With DFT-PBEsol, we obtain for FeRu in #65 (at 16 GPa) a density of electronic states g(E) within roughly 0.2 eV on either side of the Fermi level of 1.260 states/eV per atom, a ⟨v<sub>F</sub>⟩ of 3.815 10⁵ m/s, a spin polarization around the Fermi energy of -2.24 % and a highest spin magnetic moment among all atomic sites of 2.562 Bohr magnetons.
Calculations on platinum monogermanide in #198 (on the lattice of CoGe) with DFT-PBEsol yield a density of electronic states g(E) within roughly 0.2 eV on either side of the Fermi level of 0.392 states/eV per atom.
Calculations on ordered Cd<sub>0.5</sub>Zn<sub>0.5</sub>S in #160 (-1.5% biaxial strain in the (10-10) plane, other dimensions held) with Stillinger-Weber (force field) (remark: without LO-TO splitting) yield an ω<sub>max</sub>(Γ) of 470 cm-1.
With PBEsol+SOC, we obtain for LiGa in Fd-3m (remark: doubtful) a density of electronic states g(E) within roughly 0.2 eV on either side of the Fermi level of 0.139 states/eV per atom.
With DFT (r2SCAN), we obtain for Sb4AlGaN6 in Cm a volume of 18.8 A^3/atom.
With DFT-PBEsol, we obtain for monoclinic yttrium sesquioxide in #12 an energy per atom referenced to the Ia-3 structure of 30.53 meV atom⁻¹.
With DFT-PBEsol, we obtain for In4AlP5 in Imm2 (at 8 GPa) an orientationally averaged effective hole mass (harmonic average) of 0.307 m_e.
Calculations on O<sub>6</sub>Si<sub>2</sub>Ti in #15 with DFT-PBE yield a formation energy per atom of -2.86 eV/atom.
Calculations on Ce<sub>2</sub>HfO<sub>6</sub> in #164 with r²SCAN+rVV10 (remark: doubtful: it includes the strain energy of another functional's geometry) yield a formation energy per atom of -3.82 eV/atom.
Calculations on O<sub>2</sub>PbSn in #160 (-1.5% biaxial strain in the (0001) plane) with DFT-PBE yield a cell parameter a of 3.741 Å, a c-axis length of 18.55 Å, a crystal density of 7.933 g cm⁻³, a mean nearest-neighbour distance of 2.226 Å, a minimum first-shell coordination distance d<sub>min</sub> of Pb of 2.416 Å and a maximum first-shell bond length around lead of 2.416 Å.
Calculations on O<sub>6</sub>Pb<sub>2</sub>RuZr in #225 with DFT-PBEsol yield a density of electronic states g(E) within roughly 0.2 eV on either side of the Fermi level of 0.300 states/eV per atom, a spin polarization around the Fermi energy of -72.45 % and a highest spin magnetic moment among all atomic sites of 1.362 Bohr magnetons.
Calculations on ordered In<sub>1.5</sub>Ga<sub>1.5</sub>N<sub>2</sub>As in #8 (+1% biaxial strain in the (001) plane) with DFT-PBEsol (remark: doubtful) yield an E<sub>strained</sub> − E<sub>unstrained</sub> of 1.336 meV atom⁻¹.
With r²SCAN+D3(BJ)-ATM, we obtain for β-indium(II) selenide in #194 a G<sub>Hill</sub> of 14.25 GPa, a VRH-averaged elastic modulus E of 36.11 GPa, an energy per atom referenced to the R3m structure of 0.21 meV atom⁻¹ and a Poisson's ratio (Hill) of 0.267.
With r²SCAN+D4, we obtain for MgO<sub>7</sub>Zn<sub>6</sub> in #44 (+3% biaxial strain in the (001) plane) an orientationally averaged effective hole mass (harmonic average) of 0.666 m_e.
With DFT (r2SCAN), we obtain for AgAs<sub>2</sub>CaCo in #119 a theoretical band gap E<sub>g</sub> of 0.00 eV.
Calculations on HfO<sub>9</sub>Pb<sub>3</sub>Ti<sub>2</sub> in #25 with revTPSS (remark: doubtful) yield an average electron effective mass of 1.22 m_e.
With DFT-PBEsol, we obtain for ordered Na<sub>2</sub>S<sub>0.5</sub>Se<sub>0.5</sub> in #123 (-2% biaxial strain in the (001) plane) a frequency of the lowest Γ-point optical mode (negative values denote imaginary frequencies) of 112.9 cm-1.
When unstrained CuFeSe2 (eskebornite, Pm-3m) is measured, the density is 5.35 g/cm³ (directly measured). With DFT-PBE, we obtain for copper iron diselenide in #156 (+1.5% biaxial strain in the (0001) plane) a cell parameter a of 3.964 Å, a c-axis length of 6.449 Å, a crystal density of 5.247 g cm⁻³, a mean nearest-neighbour distance of 2.388 Å, a minimum first-shell coordination distance d<sub>min</sub> of Se of 2.346 Å and a maximum first-shell bond length around selenium of 2.453 Å.
In experiments on Fe6Ge6Zr (P6/mmm), the volume is 13.59 Å³/atom (diffraction). Calculations on Fe<sub>6</sub>Ge<sub>6</sub>Zr in #191 (spins alternating (0001) planes) with DFT-PBE yield a volume of 13.9 A^3/atom.
Calculations on Nb2CrO6 in P42/mnm with DFT (r2SCAN) yield a highest spin magnetic moment among all atomic sites of 3.090 Bohr magnetons.
With DFT (r2SCAN), we obtain for MnFePt6 in P4/mmm (+0.5% uniaxial strain along [110]) a net spin moment of 1.18 μB/atom.
Calculations on ditantalum pentoxide in #65 with DFT-PBEsol yield a maximum first-shell bond length around tantalum of 2.196 Å.
Calculations on GaSbSe<sub>2</sub>Te in #160 with PBE+D3(BJ) yield a theoretical band gap E<sub>g</sub> of 0.00 eV.
Calculations on Cu<sub>5</sub>Pt in #65 (+2% uniaxial strain along [001]) with PET-OMAD-S (machine-learned potential) yield an E<sub>strained</sub> − E<sub>unstrained</sub> of 1.392 meV atom⁻¹ and a uniaxial stress (tension positive) of 1.915 GPa.
With rigid-ion Morse (force field), we obtain for Zn2SnGeO6 in R3 (-2% biaxial strain in the (0001) plane) a volume of 10.2 A^3/atom.
Calculations on NbO<sub>8</sub>V<sub>3</sub> in #8 (no spin) with DFT-PBEsol yield a volume of 11.4 A^3/atom.
Calculations on Cd<sub>2</sub>SeTe<sub>2</sub>Zn in #156 with DFT-PBE yield a C<sub>13</sub> of 26.05 GPa, a C<sub>33</sub> of 74.49 GPa, a C<sub>44</sub> of 13.99 GPa, a Poisson's ratio (Hill) of 0.323, a polycrystalline longitudinal sound velocity of 3.386 km/s and a polycrystalline shear wave velocity of 1.732 km/s.
With PET-OMat-S (machine-learned potential), we obtain for lead(II) zirconate in #63 (+1.6% uniaxial strain along [100]) an E<sub>strained</sub> − E<sub>unstrained</sub> of 2.380 meV atom⁻¹ and a uniaxial stress (tension positive) of 3.240 GPa.
With PET-MAD-S 1.6 (machine-learned potential), we obtain for TiWCr2C2 in P4mm (+1.5% uniaxial strain along [110]) an E<sub>strained</sub> − E<sub>unstrained</sub> of 3.483 meV atom⁻¹ and a uniaxial stress (tension positive) of 6.887 GPa.
Calculations on AlNaSi in #129 (+0.75% biaxial strain in the (001) plane) with PET-OMat-S (machine-learned potential) (remark: without LO-TO splitting) yield an ω<sub>max</sub>(Γ) of 372 cm-1.
With DFT (r2SCAN), we obtain for ordered CsSnCl<sub>1.5</sub>Br<sub>1.5</sub> in #25 (+1.2% biaxial strain in the (001) plane) an orientationally averaged effective hole mass (harmonic average) of 0.154 m_e, an E<sub>strained</sub> − E<sub>unstrained</sub> of 0.956 meV atom⁻¹ and a mean in-plane stress σ<sub>∥</sub> (positive = tensile) of 0.327 GPa.
Calculations on FeS<sub>5</sub>Th<sub>2</sub> in #15 (spins alternating (001) planes) with hybrid DFT (HSE06) yield a theoretical band gap E<sub>g</sub> of 2.43 eV.